First-principles data

compound & symmetry & case & lab value & method & remark & result \\
\hline
Pb₂Ni₃ & R3̄m & - & - & DFT-LDA & - & volume 15.6 Å³/atom \\
In6TeSSe4 & - & sheet, +1.6% uniaxial strain in its plane, at right angles to a shortest lattice vector & - & PBE+rVV10L & - & calculated band-gap energy 1.37 eV \\
Li₆CTe & P6̄m2 & - & - & SCAN & - & E_form -0.17 eV per atom \\
Ge₂Si₅ & Cm & at p = 1 GPa & - & MACE-MPA-0 (machine-learned potential) & - & volume 20.9 Å³/atom \\
Al₂InP₃ & Cm & - & - & DFT (PBEsol) & doubtful & m_e* 0.35 m0 \\
TaGaC₂ & P6₃mc & - & - & HSE06 hybrid DFT & - & calculated band-gap energy 1.19 eV \\
LiCo2GaO4 & C2/m & - & - & DFT (PBEsol) & - & a 11.00 Å; b 2.827 Å; c-axis length 5.057 Å; density ρ 5.699 g/cc; mean nearest-neighbor separation 1.931 Å; cell angle beta (conventional cell) 106.6 deg \\
PdNi & R3̄m & - & - & DFT (PBEsol) & - & near-Fermi-level density of states (DOS, window half-width ≈ 0.2 eV) 1.580 states/eV per atom; mean Fermi velocity ⟨v_F⟩ 2.965 10⁵ m/s; spin polarization P close to the Fermi level -76.16 %; largest on-site spin moment 0.841 μB \\
fcc Y & Fm3̄m & - & - & DFT (PBEsol) & - & C44 34.89 GPa \\
Zn₂SiO₄ & Fd3̄m & - & - & DFT (PBEsol) & - & orientationally averaged effective hole mass (harmonic average) 1.109 m0 \\
InAlO3 & R3c & - & - & DFT-LDA & - & calculated band-gap energy 2.20 eV \\
1T-HfSe₂ & - & - & - & optB88-vdW & - & C33 36.55 GPa; C44 9.63 GPa \\
GaInS₂ & P6̄m2 & uniaxially strained by -2.25% along [11̄00], zero transverse strain & - & HSE06@PBE & - & calculated min. direct gap 1.998 eV \\
Ce2YO3 & P-3m1 & - & - & SevenNet-0 (machine-learned potential) & - & C44 80.69 GPa; polycrystalline Poisson's ratio ν (Hill average) 0.338; aggregate compressional wave velocity V_P 5.682 km s⁻¹; v_t (polycrystal) 2.810 km s⁻¹; Θ_D (elastic) 380.5 K \\
Al₇ScN₈ & P3m1 & - & - & DFT (PBEsol) & doubtful & orientationally averaged effective hole mass (harmonic average) 2.224 m0 \\
CsInHf2O6 & P4/mmm & at 3 GPa & - & DFT (PBE) & - & relative change in volume ΔV/V_0 -1.954 % \\
AlGaNAs & P3m1 & -1.5% strain applied along the [0001] axis & - & PET-OMat-S (machine-learned potential) & - & E_strain 1.887 meV per atom; uniaxial stress (+ tensile, − compressive) -2.483 GPa \\
In₂PAs & P4̄m2 & (100) plane strained biaxially by -2% & - & PBE+SOC & - & calculated min. direct gap 0.243 eV \\
ScIn₃Cu₄O₈ & P2/m & - & - & DFT (PBEsol) & - & average nearest-neighbor distance at the 6-coordinate Sc site 2.130 Å \\
SnZnCo₂ & P4/mmm & opposite spins on successive (001) layers & - & DFT (PBEsol) & - & net magnetization 0.00 Bohr magnetons per atom \\
InSbSeTe₂ & - & two-dimensional structure & - & DFT (PBE) & - & mean nearest-neighbor separation 2.957 Å; thickness between the outermost atoms 6.830 Å; a 4.239 Å; average nearest-neighbor distance at the 6-coordinate In site 2.956 Å \\
HgNdMgNa & F4̄3m & +1% strain applied along the [001] axis & - & r2SCAN meta-GGA & not the ground state & net magnetization 1.13 Bohr magnetons per atom \\
In₂PSb & P4/mmm & - & - & r2SCAN meta-GGA & - & near-Fermi-level density of states (DOS, window half-width ≈ 0.2 eV) 0.568 states/eV per atom; mean Fermi velocity ⟨v_F⟩ 7.227 10⁵ m/s \\
BaSrHfTiO6 & F-43m & at 10 GPa & - & DFT (PBEsol) & - & a 7.945 Å; density ρ 7.249 g/cc; mean nearest-neighbor separation 2.118 Å; shortest Hf nearest-neighbour distance 2.040 Å; d_max from Hf to its first coordination shell 2.040 Å; relative change in volume ΔV/V_0 -4.899 % \\
NiFe₄ & Fmmm & (001) plane strained biaxially by +2% & - & DFT (PBEsol) & - & a 2.887 Å; b 3.988 Å; c-axis length 19.27 Å; density ρ 8.446 g/cc; mean nearest-neighbor separation 2.404 Å; shortest Fe nearest-neighbour distance 2.400 Å \\
Fe₂WB₃ & C2/m & - & - & DFT (PBE) & - & E_form -0.30 eV per atom \\
TiKPBr₂ & P6̄m2 & - & - & DFT (PBE) & - & E_form -1.10 eV per atom \\
thenardite-type Ag₂SO₄ & - & - & band gap = 3.86 eV (orthorhombic, powder, 300 K, UV-vis-NIR diffuse reflectance) & HSE06 hybrid DFT & - & calculated band-gap energy 2.95 eV \\
TaSi₄Ge₅ & I4̄m2 & - & - & DFT (PBEsol) & - & density ρ 4.966 g/cc; mean nearest-neighbor separation 2.413 Å; a 3.906 Å; c-axis length 28.77 Å; average nearest-neighbor distance at the 4-coordinate Ta site 2.536 Å \\
SnZnTi₂ & Pmmm & - & - & DFT (PBE) & - & v_t (polycrystal) 2.943 km s⁻¹; Θ_D (elastic) 375.2 K \\
Nb₂TaHfN₄ & P4/mmm & - & - & SevenNet-0 (machine-learned potential) & - & lowest Γ-point phonon frequency excluding acoustic modes (imaginary reported as negative) -157.5 cm^-1 \\
IrNb₃ & Pm3̄n & - & - & r2SCAN meta-GGA & - & near-Fermi-level density of states (DOS, window half-width ≈ 0.2 eV) 0.605 states/eV per atom \\